Calculated properties

## orthorhombic WMo (Cmme, #67), pressure: 6 GPa
DFT-PBEsol results
remark: without LO-TO splitting
highest-frequency Γ mode without LO–TO splitting: 268 cm⁻¹

## trigonal Cu$_2$GaAlO$_4$ (P$\bar{3}$m1, #164)
GW (G0W0@PBE) results
calculated minimum direct energy gap: 2.998 eV

## face-centered cubic cobalt metal
DFT-PBEsol results
θ$_D$^el: 528.5 K
observed: Debye temperature = 410 K (cubic)

## tetragonal V$_4$Si$_3$Sb$_5$ (P$\bar{4}$m2, #115)
DFT-PBE results
volume: 17.7 A^3/atom

## Pt4GeSi3 (R3m)
PET-OMat-S (machine-learned potential) results
volume: 15.6 A^3/atom

## rhombohedral GaAlN$_2$ (R$\bar{3}$m, #166), under biaxial strain of -2% in the (0001) plane
DFT-PBEsol results
static k value: 25.2

## monoclinic hafnium(IV) chloride (C2/c, #15)
r2SCAN+D3(BJ) results
remark: doubtful: it includes the strain energy of another functional's geometry
ΔH$_f$: -2.16 eV/atom
observed: HfCl4 (P2/c): formation enthalpy = -991.9 kJ/mol (298 K)

## orthorhombic Zr$_3$SiO$_8$ (Pmmm, #47), in the unit cell of Zr$_3$TiO$_8$
DFT-r2SCAN results
average electron effective mass: 0.99 m₀

## orthorhombic Hg$_2$Zn$_3$S$_4$Se (Imm2, #44), [100], [010] shear strain component = +3%
mBJ results
average electron effective mass: 0.21 m₀

## orthorhombic W$_6$Mo (Fmmm, #69), under biaxial strain of -2% in the (010) plane
PET-OMat-S (machine-learned potential) results
volume: 15.7 A^3/atom

## tetragonal sulfurous anhydride (P4$_3$2$_1$2, #96)
DFT-PBEsol results
remark: doubtful
lattice constant a: 5.766 angstrom
cell length c: 7.185 angstrom
average distance from the S site to its 4 nearest neighbors: 2.056 angstrom

## MgCo6Ge6 (P6/mmm), +3.6% uniaxial strain along [11-20]
DFT-r2SCAN results
volume: 13.0 A^3/atom
observed: unstrained MgCo6Ge6 (P6/mmm): volume = 13.27 Å³/atom (diffraction)

## Pb2ZnTe3 (I-4m2)
rev-vdW-DF2 results
volume: 41.1 A^3/atom

## cubic ordered Ba0.5Sr0.5HfO3 (Fm-3m, no. 225), -1.5% biaxial strain parallel to (001)
vdW-DF-cx results
calculated minimum direct energy gap: 3.583 eV

## Sc4Al3N7 (R-3m), -1% biaxial strain in the (0001) plane
BLYP results
calculated VBM–CBM gap: 0.52 eV

## hexagonal Pd$_6$GeSi$_2$ (P$\bar{6}$, #174), uniaxially strained by -2.25% along [0001]
PET-MAD-S 1.6 (machine-learned potential) results
volume: 14.4 A^3/atom

## hexagonal cadmium difluoride (P6$_2$22, #180)
DFT-PBEsol results
ΔH$_f$: -1.89 eV/atom
observed: CdF2 (fluorite (C1), Fm-3m): formation enthalpy = -689.7 kJ/mol (298 K)

## Li2BiH5 (I4/m)
SevenNet-l3i5+D3(BJ) (machine-learned potential) results
remark: doubtful: it relaxed to a cell whose proportions differ from the given one's by over 8%
lowest zone-centre optic mode frequency (negative when imaginary): -568.5 cm⁻¹

## tetragonal indium(II) selenide (I4/mcm, #140), uniaxially strained by -1% along [001]
DFT-r2SCAN results
average strain perpendicular to the loading direction: 0.274 %

## cubic Sr$_2$FeNiO$_6$ (Fm$\bar{3}$m, #225)
DFT-PBEsol results
theoretical density: 5.953 g cm⁻³
average nearest-neighbor distance: 2.034 angstrom
lattice constant a: 7.550 angstrom
average distance from the Ni site to its 6 nearest neighbors: 1.904 angstrom

## trigonal InAlN$_2$ (P3m1, #156), under biaxial strain of +1.6% in the (0001) plane
PBE0 results
calculated VBM–CBM gap: 2.79 eV
observed: Al0.5In0.5N (alloy, wurtzite, P63mc): optical gap = 2.56 eV (film, sputtered on sapphire, degenerate n-type 10^20-10^21 cm-3, Burstein-Moss shifted)

## cubic strontium tin oxide (Pm$\bar{3}$m, #221), pressure: 16 GPa
DFT-PBEsol results
volume: 12.3 A^3/atom
observed: SrSnO3 (Pnma) at ambient pressure: volume = 13.13 Å³/atom (diffraction)

## triclinic AgGeF$_6$ (P$\bar{1}$, #2)
DFT-PBE results
theoretical density: 4.224 g cm⁻³
average nearest-neighbor distance: 1.872 angstrom
lattice constant a: 5.094 angstrom
unit-cell parameter b: 5.382 angstrom
cell length c: 5.500 angstrom
average distance from the Ge site to its 6 nearest neighbors: 1.841 angstrom

## In4S (P-421c)
DFT-PBEsol results
ΔH$_f$: -0.07 eV/atom

## monoclinic scandium orthotantalate (P2/c, #13), pressure: 10 GPa
RPBE results
calculated minimum direct energy gap: 4.327 eV

## rhombohedral ScAgS$_2$ (R3m, #160)
DFT-PBE results
calculated minimum direct energy gap: 1.890 eV

## tetragonal Pb$_3$Sn$_2$Se$_2$Te$_3$ (I4mm, #107), uniaxially strained by +1.5% along [110]
DFT-r2SCAN results
harmonic average of the effective mass of holes over crystal directions: 0.135 m₀

## cubic Pb$_2$SnTiO$_6$ (Fm$\bar{3}$m, #225), under biaxial strain of -0.75% in the (001) plane
DFT-PBEsol results
average electron effective mass: 0.27 m₀

## tetragonal HfZr$_2$TiO$_8$ (P$\bar{4}$2m, #111), under biaxial strain of -0.75% in the (001) plane
DFT-PBE results
volume: 10.9 A^3/atom

## monoclinic CoAuNi$_2$Si$_4$ (Pm, #6)
DFT-PBEsol results
theoretical density: 7.873 g cm⁻³
average nearest-neighbor distance: 2.292 angstrom
lattice constant a: 5.237 angstrom
unit-cell parameter b: 3.438 angstrom
cell length c: 5.689 angstrom
lattice parameter β (conventional cell): 90.66 °

## Sb2Te2Se, sheet, +2% biaxial strain in its plane
DFT-PBE results
CBM depth below vacuum: 4.26 eV

## hexagonal Ca$_3$SeTe$_2$ (P$\bar{6}$m2, #187)
PET-OMat-S (machine-learned potential) results
volume: 31.0 A^3/atom